With HSE06@PBE, we obtain for LiF in Fm-3m a calculated Eg (direct) of 11.44 eV. Measurements on it find a band gap of 13.7 eV (rock salt, mostly low-temperature values).
With DFT (PBE), we obtain for zinc-blende aluminum phosphide in F-43m (shear strain of +0.75% between the [001] and [110] directions) a calculated Eg (direct) of 3.192 eV. Experiment gives unstrained AlP (F-43m) a smallest direct gap of 3.62 eV.
Calculations on zinc-blende boron phosphide (+1.5% biaxial strain parallel to (110), zero out-of-plane strain) with DFT (PBE) yield a calculated Eg (direct) of 3.137 eV. In the lab, BP (F-43m) shows a smallest direct gap of 4.25 eV (film, photo- and electroreflectance).
Calculations on rock-salt lithium iodide (at a pressure of 0.5 GPa) with PBE0@PBE yield a calculated Eg (direct) of 6.070 eV. Experiment gives LiI (Fm-3m) at ambient pressure a band gap of 5.9 eV.
With r2SCAN meta-GGA, we obtain for InBNP in P3m1 (remark: doubtful: the gap is so narrow that the bands may be crossed or inverted) a calculated Eg (direct) of 0.106 eV.
With HSE03, we obtain for wurtzite ZnS in P63mc a calculated Eg (direct) of 3.323 eV. Experimentally, it has a band gap of 3.91 eV (2H, 2 K, gap at Gamma).
With vdW-DF-cx, we obtain for tetragonal InGaAl2N4 in P-42m a calculated Eg (direct) of 1.960 eV.
Calculations on tetragonal lead titanate (under biaxial strain of -3% in the (001) plane) with LAK yield a calculated Eg (direct) of 3.279 eV.
With GW (G₀W₀@PBEsol), we obtain for antifluorite sodium oxide a calculated Eg (direct) of 3.751 eV.
With HSE06 hybrid DFT, we obtain for trigonal SiGe in P-3m1 (+3% biaxial strain parallel to (0001), zero out-of-plane strain) a calculated Eg (direct) of 0.279 eV.
With DFT (PBEsol), we obtain for Ga2AlAs2Sb in I-4m2 a calculated Eg (direct) of 0.259 eV.
With AM05, we obtain for tetragonal InBN2 in P-4m2 (under biaxial strain of -0.5% in the (001) plane) a calculated Eg (direct) of 0.844 eV.
With HSE06 hybrid DFT, we obtain for brucite MgH2O2 in P-3m1 (-1% uniaxial strain along [11-20]) a calculated Eg (direct) of 6.419 eV.
With DFT (PBEsol), we obtain for orthorhombic Rb2PtSe2 in Immm (lattice parameters set to Rb2PtS2 values) a calculated Eg (direct) of 1.673 eV.
With LDA (VWN), we obtain for orthorhombic iron diarsenide in Pnnm (+3% [100] uniaxial strain, lateral dimensions fixed) a calculated Eg (direct) of 0.424 eV.
With GW (G₀W₀@PBE), we obtain for wurtzite aluminum nitride in P63mc (at a pressure of 1.5 GPa) a calculated Eg (direct) of 5.723 eV. Experimentally, AlN (2H, P63mc) at ambient pressure has a band gap of 6.2 eV (direct).
With r2SCAN meta-GGA, we obtain for hexagonal lithium phosphide (under biaxial strain of -1% in the (11-20) plane) a calculated Eg (direct) of 2.505 eV.
With HSE06@PBE, we obtain for tetragonal InGaN2 in P-4m2 (under biaxial strain of +1% in the (110) plane) a calculated Eg (direct) of 1.235 eV. In experiments on In0.5Ga0.5N (alloy, wurtzite, P63mc), the band gap is 1.75 eV (film, 295 K, optical absorption).
With DFT (PBEsol), we obtain for tetragonal KLiTe in P4/nmm (uniaxial [001] strain of +2%) a calculated Eg (direct) of 2.415 eV.
With DFT (PBEsol), we obtain for tetragonal potassium tetrafluoroargentate(III) in I4/mcm a calculated Eg (direct) of 1.869 eV.
With AM05, we obtain for AlBN2 in P3m1 (-2.4% biaxial strain in the (10-10) plane) a calculated Eg (direct) of 5.258 eV.
Calculations on wurtzite silicon carbide with WC yield a calculated Eg (direct) of 3.880 eV. Experimentally, SiC (cubic, F-43m) has a smallest direct gap of 6.0 eV (300 K).
With DFT-LDA, we obtain for cubic NaLi2Bi in Fm-3m a calculated Eg (direct) of 0.761 eV.
Calculations on cubic boron arsenide with GW (G₀W₀@PBE) yield a calculated Eg (direct) of 4.103 eV. When it is measured, the smallest direct gap is 4.12 eV (zinc blende, 300 K, spectroscopic ellipsometry).
With DFT (PBE), we obtain for tetragonal MgZnO2 in P4/mmm (under biaxial strain of +1.2% in the (001) plane) a calculated Eg (direct) of 2.818 eV. Experiment gives MgZnO2 (alloy, P63mc) a band gap of 4.5 eV (film).
Calculations on dolomite CaMgC2O6 in R-3 (at 9 GPa) with HSE06@PBE yield a calculated Eg (direct) of 7.797 eV.
With PBE+D3(BJ), we obtain for trigonal MgZn2Se2Te in P3m1 (lattice parameters set to CdZn2Se2Te values) a calculated Eg (direct) of 0.795 eV.
With HSE06@PBE, we obtain for Ge2Si in I41/amd (+3% biaxial strain in the (001) plane) (remark: doubtful: a single step from semilocal orbitals may not be sound here) a calculated Eg (direct) of 0.248 eV.
Calculations on rutile SnO2 in P42/mnm (at 6 GPa) with GW (G₀W₀@PBE) yield a calculated Eg (direct) of 2.773 eV. As measured, SnO2 (P42/mnm) has a band gap of 3.6 eV (n-type).
With rSCAN, we obtain for trigonal Ga3AlP4 in P3m1 a calculated Eg (direct) of 1.891 eV.
With GW (G₀W₀@PBE), we obtain for tetragonal MgHgS2 in P-4m2 (under biaxial strain of +2% in the (001) plane) a calculated Eg (direct) of 1.964 eV.
With GLLB-SC, we obtain for tetragonal In2AlSb3 in I-4m2 a calculated Eg (direct) of 0.740 eV.